Simulation summary

PET-MAD-S 1.6 (machine-learned potential) run on Mo3Ti2Ta [I4/mmm, No. 139] finished: single-crystal elastic constant C44 = 33.98 GPa, Poisson's ratio νH in the Hill approximation = 0.387, longitudinal wave speed cL in a polycrystal = 4.821 km/s, aggregate shear-wave velocity VS = 2.073 km/s, Debye temperature ΘD from the average sound velocity = 275.3 K
MACE-MPA-0 (machine-learned potential) run on CuNi2Mo [I4/mmm, No. 139] finished: single-crystal elastic constant C44 = 130.1 GPa, Poisson's ratio νH in the Hill approximation = 0.317, longitudinal wave speed cL in a polycrystal = 6.138 km/s, aggregate shear-wave velocity VS = 3.174 km/s, Debye temperature ΘD from the average sound velocity = 458.4 K
PET-OMat-S (machine-learned potential) run on Al2CoPt2FeMn2 [P-4m2, No. 115] finished: single-crystal elastic constant C44 = 115.5 GPa, Poisson's ratio νH in the Hill approximation = 0.321, longitudinal wave speed cL in a polycrystal = 5.228 km/s, aggregate shear-wave velocity VS = 2.684 km/s, Debye temperature ΘD from the average sound velocity = 378.3 K
MACE-MPA-0 (machine-learned potential) run on Cu2SiS4 [I-42m, No. 121] (remark: doubtful: it relaxed to a cell whose proportions differ from the given one's by over 8%) finished: single-crystal elastic constant C44 = 26.99 GPa, Poisson's ratio νH in the Hill approximation = 0.304, longitudinal wave speed cL in a polycrystal = 4.317 km/s, aggregate shear-wave velocity VS = 2.290 km/s, Debye temperature ΘD from the average sound velocity = 282.2 K
PET-OMat-S (machine-learned potential) run on NbCu2Al [P4/mmm] finished: single-crystal elastic constant C44 = 114.3 GPa, Poisson's ratio νH in the Hill approximation = 0.309
PET-OMat-S (machine-learned potential) run on Sn3Si4Ge7 [R3m, No. 160], R3m-ordered, unlike-pair fraction 29% finished: single-crystal elastic constant C44 = 32.60 GPa, Poisson's ratio νH in the Hill approximation = 0.237, empirical Vickers hardness estimate = 5.436 GPa, longitudinal wave speed cL in a polycrystal = 4.767 km/s, aggregate shear-wave velocity VS = 2.799 km/s, Debye temperature ΘD from the average sound velocity = 315.0 K
PET-OMat-S (machine-learned potential) run on Mo3Ta5 [P4/mmm, No. 123] finished: single-crystal elastic constant C44 = 41.05 GPa, highest zone-center phonon frequency of the computed cell = 221.2 cm-1, Poisson's ratio νH in the Hill approximation = 0.379, longitudinal wave speed cL in a polycrystal = 4.461 km/s, aggregate shear-wave velocity VS = 1.968 km/s, Debye temperature ΘD from the average sound velocity = 256.4 K
PET-OMat-S (machine-learned potential) run on Ti3NbCo2 [P4/mmm] finished: single-crystal elastic constant C44 = 59.38 GPa, Poisson's ratio νH in the Hill approximation = 0.367, longitudinal wave speed cL in a polycrystal = 5.569 km/s, aggregate shear-wave velocity VS = 2.550 km/s, Debye temperature ΘD from the average sound velocity = 349.5 K
GGA-PBEsol run on Ti2Rh2CoCuAl2 [P-4m2] finished: single-crystal elastic constant C44 = 107.7 GPa, Poisson's ratio νH in the Hill approximation = 0.327, longitudinal wave speed cL in a polycrystal = 6.214 km/s, aggregate shear-wave velocity VS = 3.153 km/s, Debye temperature ΘD from the average sound velocity = 443.6 K
GGA-PBEsol run on In3Ir2Co [P-3m1, No. 164] finished: single-crystal elastic constant C44 = 30.44 GPa, Poisson's ratio νH in the Hill approximation = 0.420, longitudinal wave speed cL in a polycrystal = 3.998 km/s, aggregate shear-wave velocity VS = 1.481 km/s, Debye temperature ΘD from the average sound velocity = 198.4 K
SevenNet-0 (machine-learned potential) run on Y3Pt2Ag3 [P-62m] finished: single-crystal elastic constant C44 = 24.78 GPa, Poisson's ratio νH in the Hill approximation = 0.378, longitudinal wave speed cL in a polycrystal = 3.524 km/s, aggregate shear-wave velocity VS = 1.562 km/s, Debye temperature ΘD from the average sound velocity = 186.0 K
MACE-MPA-0 (machine-learned potential) run on Ni6VGe6 [P6/mmm, No. 191] finished: single-crystal elastic constant C44 = 50.56 GPa, Poisson's ratio νH in the Hill approximation = 0.322, longitudinal wave speed cL in a polycrystal = 5.312 km/s, aggregate shear-wave velocity VS = 2.724 km/s, Debye temperature ΘD from the average sound velocity = 384.6 K
MACE-MPA-0 (machine-learned potential) run on Cd5Mg2Te7 [R3m] finished: single-crystal elastic constant C44 = 10.06 GPa, Poisson's ratio νH in the Hill approximation = 0.339, longitudinal wave speed cL in a polycrystal = 3.131 km/s, aggregate shear-wave velocity VS = 1.546 km/s, Debye temperature ΘD from the average sound velocity = 156.2 K
GGA-PBEsol run on InHgAsSe [R3m, No. 160] finished: single-crystal elastic constant C44 = 17.60 GPa, Poisson's ratio νH in the Hill approximation = 0.331, longitudinal wave speed cL in a polycrystal = 3.423 km/s, aggregate shear-wave velocity VS = 1.721 km/s, Debye temperature ΘD from the average sound velocity = 187.8 K
PET-OMat-S (machine-learned potential) run on Sn2Mn [P4/mmm, No. 123] (remark: not the ground state) finished: single-crystal elastic constant C44 = 8.53 GPa, Poisson's ratio νH in the Hill approximation = 0.285, longitudinal wave speed cL in a polycrystal = 2.669 km/s, aggregate shear-wave velocity VS = 1.463 km/s, Debye temperature ΘD from the average sound velocity = 170.0 K
PET-OMat-S (machine-learned potential) run on CuNi4Pt5 [P4/mmm, No. 123] finished: single-crystal elastic constant C44 = 101.8 GPa, Poisson's ratio νH in the Hill approximation = 0.330, longitudinal wave speed cL in a polycrystal = 4.446 km/s, aggregate shear-wave velocity VS = 2.240 km/s, Debye temperature ΘD from the average sound velocity = 314.7 K
PET-MAD-S 1.6 (machine-learned potential) run on AlZn2Zr5 [I4/mmm, No. 139] finished: single-crystal elastic constant C44 = 57.59 GPa, Poisson's ratio νH in the Hill approximation = 0.295, longitudinal wave speed cL in a polycrystal = 4.534 km/s, aggregate shear-wave velocity VS = 2.443 km/s, Debye temperature ΘD from the average sound velocity = 300.8 K
MACE-MPA-0 (machine-learned potential) run on ZnHgMg2S4 [R3m, No. 160] finished: single-crystal elastic constant C44 = 17.64 GPa, Poisson's ratio νH in the Hill approximation = 0.337, longitudinal wave speed cL in a polycrystal = 4.593 km/s, aggregate shear-wave velocity VS = 2.276 km/s, Debye temperature ΘD from the average sound velocity = 265.9 K
HSE run on Gd2O3 [P6_3/mmc, No. 194] finished: single-crystal elastic constant C44 = 59.56 GPa, maximum local spin moment = 6.952 Bohr magnetons, Poisson's ratio νH in the Hill approximation = 0.318, longitudinal wave speed cL in a polycrystal = 5.302 km/s, aggregate shear-wave velocity VS = 2.741 km/s, Debye temperature ΘD from the average sound velocity = 362.3 K; vs lab value: Gd2O3 (C2/m): Debye temperature 362 K (polycrystal, from elastic constants, sonic resonance); Gd2O3 (cubic, Ia-3): Poisson's ratio 0.276 (293 K)
SevenNet-l3i5 (machine-learned potential) run on CsRbK2Ca4Bi4 [I4mm] finished: single-crystal elastic constant C44 = 3.32 GPa, Poisson's ratio νH in the Hill approximation = 0.366, longitudinal wave speed cL in a polycrystal = 2.280 km/s, aggregate shear-wave velocity VS = 1.048 km/s, Debye temperature ΘD from the average sound velocity = 100.1 K
MACE-MPA-0 (machine-learned potential) run on Fe2Ca3O5Br2 [I4/mmm, No. 139] finished: single-crystal elastic constant C44 = 20.14 GPa, Poisson's ratio νH in the Hill approximation = 0.224, longitudinal wave speed cL in a polycrystal = 4.695 km/s, aggregate shear-wave velocity VS = 2.800 km/s, Debye temperature ΘD from the average sound velocity = 362.5 K
MACE-MPA-0 (machine-learned potential) run on Ti5WRu4 [P4/mmm] finished: single-crystal elastic constant C44 = 80.08 GPa, Poisson's ratio νH in the Hill approximation = 0.304, longitudinal wave speed cL in a polycrystal = 6.074 km/s, aggregate shear-wave velocity VS = 3.220 km/s, Debye temperature ΘD from the average sound velocity = 435.9 K
GGA-PBEsol run on Cd5MgS3Te3 [P3m1, No. 156], constrained to the MgHg5S3Te3 lattice finished: single-crystal elastic constant C44 = 12.32 GPa, Poisson's ratio νH in the Hill approximation = 0.353, longitudinal wave speed cL in a polycrystal = 3.554 km/s, aggregate shear-wave velocity VS = 1.693 km/s, Debye temperature ΘD from the average sound velocity = 183.3 K
SevenNet-l3i5 (machine-learned potential) run on AlIrLa [P-62m, No. 189] finished: single-crystal elastic constant C44 = 20.48 GPa, Poisson's ratio νH in the Hill approximation = 0.416, longitudinal wave speed cL in a polycrystal = 3.683 km/s, aggregate shear-wave velocity VS = 1.397 km/s, Debye temperature ΘD from the average sound velocity = 170.7 K